First-principles data

Crystal, Space group, Case, Theory, Remark, Highest Γ-point phonon frequency [cm^-1], experiment
HfMoNi6, P-6m2, -, DFT-PBEsol, without LO-TO splitting, 267, -
tetragonal Sr₂STe, #123, -, DFT-r2SCAN, without LO-TO splitting, 170, -
cubic NiIn₂, #225, with the lattice vectors of PdIn₂, DFT-PBEsol, without LO-TO splitting, 135, -
Ti2NbSi2, P4/mbm, +1.5% uniaxial strain along [110], DFT-r2SCAN, without LO-TO splitting, 467, -
tetragonal ZrVNi₂Ge₄, #99, -, MACE-MPA-0 (machine-learned potential), without LO-TO splitting, 254, -
rhombohedral Rb₄MgP₂, #166, with the lattice vectors of Rb₄CdP₂, DFT-HSE06, without LO-TO splitting, 474, -
beta-MoSi₂, -, -, DFT-PBEsol, without LO-TO splitting, 417, MoSi2 (I4/mmm): highest zone-centre phonon 440 cm⁻¹ (Raman scattering)
ZrNb2C2, Immm, -, MACE-MPA-0 (machine-learned potential), without LO-TO splitting, 628, -
orthorhombic LaScNi₂, #38, -, DFT-PBEsol, without LO-TO splitting, 198, -
orthorhombic Cd₄SSe₃, #31, -, Hartree-Fock, without LO-TO splitting, 260, -
orthorhombic Ra₃SrSe₄, #65, with the lattice vectors of Ra₃SrS₄, DFT-PBEsol, without LO-TO splitting, 158, -
orthorhombic PdNiAuIn, #47, -, DFT-r2SCAN, without LO-TO splitting, 197, -